compound & space group & method & remark & net moment [μB/atom] & observed \\
\hline
V2BrCl3 & R-3m & DFT (r2SCAN) & - & 0.00 & - \\
GdZnGa & P-6m2 & DFT (PBE) & - & 2.46 & - \\
AsTeZr & Pnma, No. 62 & DFT (r2SCAN) & - & 0.00 & - \\
NiS$_6$Ta$_3$ & Cm, No. 8 & r2SCANh & - & 0.18 & - \\
As$_6$Cd$_4$Pd$_7$ & Im-3m, No. 229 & DFT (r2SCAN) & - & 0.00 & - \\
TaTe$_3$ & P6$_3$/mcm, No. 193 & r2SCAN+rVV10 & - & 0.00 & - \\
BrCl$_2$Li$_3$ & P-3m1, No. 164 & hybrid DFT (HSE06) & - & 0.00 & - \\
BaSO3 & P21/m & PBE0 & - & 0.00 & - \\
CaCo3Si2 & Imma & DFT (r2SCAN) & - & 0.00 & - \\
NaMg2GaS4 & I-4 & DFT (r2SCAN) & - & 0.00 & - \\
SrCa2Ge2O7 & I4/mmm & r2SCANh & - & 0.00 & - \\
CoGa$_8$V & Imma, No. 74 & DFT (r2SCAN) & - & 0.00 & - \\
rock-salt ZrC & Fm-3m & DFT (r2SCAN) & - & 0.00 & - \\
enargite (AsCu$_3$S$_4$) & - & HSEsol & - & 0.00 & - \\
Mg2TiO4 & Pbam & DFT (r2SCAN) & - & 0.00 & - \\
I$_2$Li$_2$O$_8$ & P1, No. 1 & DFT (PBEsol) & the magnetic order is undecided & 0.08 & - \\
Tb2S3 & Cmcm & DFT (r2SCAN) & 4f moments left out & 0.00 & - \\
AgHgO$_4$V & C2, No. 5 & DFT (r2SCAN) & - & 0.00 & - \\
LiMnO$_6$Tc$_2$ & R3, No. 146 & r2SCAN+U & - & 0.40 & - \\
AlBe$_2$NaSe$_4$ & I-4, No. 82 & hybrid DFT (HSE06) & - & 0.00 & - \\
K5Na3Pt4As8 & Amm2 & r2SCAN+rVV10 & - & 0.00 & - \\
CsHgCl3 & Pmm2 & hybrid DFT (HSE06) & - & 0.00 & - \\
CoCsKO$_3$ & Ama2, No. 40 & DFT (r2SCAN) & - & 0.00 & - \\
O$_2$RbTl & R-3m, No. 166 & r2SCAN+rVV10 & - & 0.00 & - \\
Li$_5$MnO$_6$ & P-3, No. 147 & r2SCAN+U & - & 0.00 & - \\
IrOs$_3$Zr$_2$ & P6$_3$/mmc, No. 194 & DFT (PBE) & - & 0.00 & - \\
Al$_2$Pd$_2$Si & P-3m1, No. 164 & DFT (r2SCAN) & - & 0.00 & - \\
Al$_2$C$_2$U & P-3m1, No. 164 & DFT (r2SCAN) & - & 0.00 & - \\
GeMg$_3$S$_4$ & Cmmm, No. 65 & r2SCAN+rVV10 & - & 0.00 & - \\
Ba$_2$BiCuO$_6$ & Fm-3m, No. 225 & DFT (r2SCAN) & - & 0.00 & - \\
monoclinic Cr$_5$Te$_8$ & C2/m, No. 12 & DFT (PBE) & - & 1.10 & CrTe1.6 (alloy, C2/m): saturation moment per atom = 0.9231 μB (saturation magnetization) \\
AcAuN & P2$_1$/c, No. 14 & r2SCAN+rVV10 & - & 0.00 & - \\